With PET-OMAD-S+D3(BJ) (machine-learned potential), we obtain for BaAlSiH (P3m1, #156) ((10-10) biaxial strain, ε<sub>∥</sub> = +3%, ε<sub>⊥</sub> = 0) a strain energy per atom of 12.71 meV per atom and an average in-plane stress (tensile positive) of 3.276 GPa.

With SevenNet-0 (machine-learned potential), we obtain for orthorhombic PtSi (Pnma) (+2% biaxial strain in the (001) plane) a volume of 15.7 Å³/atom. Experiment gives unstrained PtSi (Pnma) a volume of 14.79 Å³/atom (diffraction).